DFT results

compound; symmetry; system; method; result; experiment
triclinic C2NS2Cl3; P-1; -; r²SCAN+D4; heat of formation 0.01 eV atom⁻¹; -
tetragonal HgB2S4; I-4; -; r²SCAN, on the structure from r²SCAN+rVV10; ε_∞ (r2SCAN) 7.09; -
hexagonal Gd3TlB4; P-6m2; -; r²SCAN; mean atomic volume 16.1 Å³/atom; -
rhombohedral PbThCl6; R-3; -; GGA-PBE; heat of formation -1.83 eV atom⁻¹; -
cubic Cs2MoO4 (cesium molybdate); Fd-3m; -; r²SCAN; mean atomic volume 22.5 Å³/atom; Cs2MoO4 (Pnma): volume 23.15 Å³/atom (diffraction)
tetragonal Th2B3S2; I4/mmm; -; r²SCAN; "crystallographic density D_x 7.73 g/cm³; crystal binding energy relative to isolated atoms 6.30 eV atom⁻¹; DOS at the Fermi level 0.408 per eV per atom"; -
orthorhombic UNi4Si; Cmmm; -; r²SCAN; net spin moment 0.00 μB per atom; -
half-Heusler ThPtSn; -; -; HSE; theoretical band gap 1.06 eV; -
hexagonal NaH2Cl; P6_3/mmc; -; r²SCAN; theoretical band gap 5.65 eV; -
SnTa2MoS6; P6322; start: r²SCAN; G₀W₀@r²SCAN; "G0W0-corrected r2SCAN minimum direct band gap 1.04 eV; offset of the smallest direct gap above the band gap in G0W0 starting from r2SCAN 0.11 eV"; -
zircon-type thorium germanate; -; -; DD-r²SCANH with spin-orbit coupling; theoretical band gap 7.03 eV; -
rhombohedral Ba2CuO2Cl; R-3m; -; GGA-PBE; mean atomic volume 25.5 Å³/atom; volume 24.99 Å³/atom (diffraction)
orthorhombic La2SnS5; Pbam; -; HSE; theoretical minimum direct band gap 0.74 eV; -
AgAuS2; P42/mmc; -; HSE; theoretical band gap 0.34 eV; -
BaGdCuSe3; Cmcm; -; r²SCAN+rVV10; "largest site-resolved magnetic moment 6.97 Bohr magnetons; saturation magnetization 0.00 T; energy gain of the FM state over the most stable alternative spin configuration -1 meV per magnetic atom"; -
OII-hafnium oxide; -; compare: structure; RPBE; "volume calculated with the RPBE functional 10.45 Å³/atom; ΔE_f (RPBE) -3.102 eV atom⁻¹"; "HfO2 (P21/c): volume 11.53 Å³/atom (diffraction); HfO2 (phase not stated): formation enthalpy -271.5 kcal/mol (298 K)"